First-principles data

D03 Fe3Ge by DFT-r2SCAN -> maximum atomic magnetic moment μ_max 2.71 μ_B, μ0M 1.76 T, absolute DOS spin polarization at EF 47 %, energy gain of the FM state over the most stable alternative spin configuration 96 meV per magnetic atom [expt.: saturation moment per atom = 1.323 μB (saturation magnetisation); Fe3Ge (Pm-3m): ordered moment = 2.2 μB (for Fe, by magnetisation measurements)]
Mg3Ga10As12 [P3m1] by DFT-r2SCAN -> K0 66 GPa
AgBe2GaTe4 [#82] by HSE06+D3 -> calculated E_gap 1.6 eV
pyrochlore Y2Ge2O7 [#227] by G0W0 with spin-orbit coupling -> calculated E_gap 5.8 eV